DFT results

CHBr3 (P63), under 3 GPa by LDA => theoretical band gap 3.09 eV
La4FeCuCo2Ge8 (Cm), under 7.5 GPa by HSE06 => theoretical band gap 0.00 eV
W2Pb2S5Se3 (P3m1), under 1.5 GPa by HSE06 => theoretical band gap 0.00 eV
Ga4Al2PSb5 (R3), -1.5% biaxial strain in the (10-10) plane by HSE06 => theoretical band gap 0.62 eV
Cr3IrN (Pm-3m) by PBEsol+DMFT => theoretical band gap 0.00 eV
SiPd2 (I4/mmm), shear strain of +2.25% between the [100] and [001] directions by SCAN => theoretical band gap 0.00 eV; vs expt.: unstrained SiPd2 (P-62m): band gap 0 eV (a metal, no gap)
Rb3ErV2O8 (P-3m1) by PBEsol+SOC (remark: not the ground state) => theoretical band gap 0.50 eV
Lu4Pd5In (P4/mmm) by BLYP => theoretical band gap 0.00 eV
LaPdAl (C2/m) by HSE06 => theoretical band gap 0.00 eV
C10H9ClN2O (P-1) by HSE06+D3 => theoretical band gap 4.13 eV
SnWO5 (C2), +2% axial strain in the [010] direction by evGW@r2SCAN => theoretical band gap 4.66 eV
Li2CdGeSe2Te2 (Fmm2) by HSE12s => theoretical band gap 1.43 eV
Sn2TiO4 (P42/mbc), -1.5% uniaxial strain along [110] by AM05 => theoretical band gap 0.98 eV; vs expt.: unstrained Sn2TiO4 (P42/mbc): band gap 1.5 eV (powder, surface photovoltage spectroscopy)
CsInSe3 (Cc), on the lattice of CsAlSe3 by BEEF-vdW => theoretical band gap 1.71 eV
Mg2HgZn2Te5 (I-4m2) by r2SCAN0 => theoretical band gap 2.81 eV
Sr4PbSnS6 (C2/m) by sX-LDA => theoretical band gap 2.13 eV